Calculated properties

1. MgTiO3 perovskite [No. 62]: r²SCAN lowest zone-center optical phonon frequency (negative if imaginary) -144.1 cm-1, relative permittivity εr (electronic contribution, averaged over directions) 5.574, mean long-wavelength refractive index 2.361; vs measured: MgTiO3 (geikielite (hexagonal), R-3): refractive index = 2.19 (mean index)
2. beta-HgS [No. 216]: SCAN+rVV10 V/N 25.5 Å^3/atom; vs measured: volume = 25.05 Å³/atom (diffraction)
3. CrB-type YGe [No. 63], -0.8% (001) biaxial strain: rSCAN near-Fermi-level density of states (DOS, window half-width ≈ 0.2 eV) 0.469 states/eV per atom, avg. Fermi velocity vF 4.856 10⁵ m/s, strain energy 1.667 meV/atom, average of the two in-plane principal stresses (tension taken as positive) -1.523 GPa
4. PbMgSSe [P-4m2]: HISS+SOC electron effective mass m* 0.49 m₀